Computed values

Crystal, Symmetry, Case, Method, Remark, Result, experiment
HfCd, P4/nmm, -, DFT-HSE06, doubtful, mean magnitude of the group velocity on the Fermi surface 6.057 10⁵ m/s, -
Au3Ir, #221, -, vdW-DF-cx, -, mean magnitude of the group velocity on the Fermi surface 3.747 10⁵ m/s, -
L12 Pt3Cr, -, -1.5% (001) biaxial strain, DFT-PBEsol, doubtful, mean magnitude of the group velocity on the Fermi surface 3.007 10⁵ m/s, -
AuTi3, #139, -, optB88-vdW, doubtful, mean magnitude of the group velocity on the Fermi surface 1.750 10⁵ m/s, -
Ag3Pt, #221, +2% (111) biaxial strain, HSE12s, doubtful, mean magnitude of the group velocity on the Fermi surface 11.76 10⁵ m/s, -
Zn3Hf, #123, -, vdW-DF3-opt2, doubtful, mean magnitude of the group velocity on the Fermi surface 6.637 10⁵ m/s, -
Ni2CuIn, P4/mmm, -, DFT-r2SCAN, doubtful, mean magnitude of the group velocity on the Fermi surface 4.122 10⁵ m/s, -
AgPd, I41/amd, -, DFT (LDA), doubtful, mean magnitude of the group velocity on the Fermi surface 4.663 10⁵ m/s, -
AlLaSi, #187, -, MS1, doubtful, mean magnitude of the group velocity on the Fermi surface 4.531 10⁵ m/s, -
V, Im-3m, +1.5% uniaxial strain along [111], AM05, -, mean magnitude of the group velocity on the Fermi surface 4.030 10⁵ m/s; orientationally averaged unscreened plasma frequency 8.395 eV; in-plane Drude plasma frequency 8.361 eV; Drude plasma energy ħω_p along the c axis 8.460 eV; ρ0λ averaged over transport directions 3.363 10⁻¹⁶ Ω m²; ρλ figure of merit for basal-plane transport 3.408 10⁻¹⁶ Ω m², "unstrained V (Im-3m): plasma energy = 4.92 eV (from infrared Drude fit, optical), plasma energy = 4.9 eV (295 K, Drude fit)"
IrNbTaV, #216, in the TiTaNbIr lattice, DFT-PBEsol, doubtful, mean magnitude of the group velocity on the Fermi surface 2.522 10⁵ m/s, -
Au2RhSc, #123, -, MS2, doubtful, mean magnitude of the group velocity on the Fermi surface 4.706 10⁵ m/s, -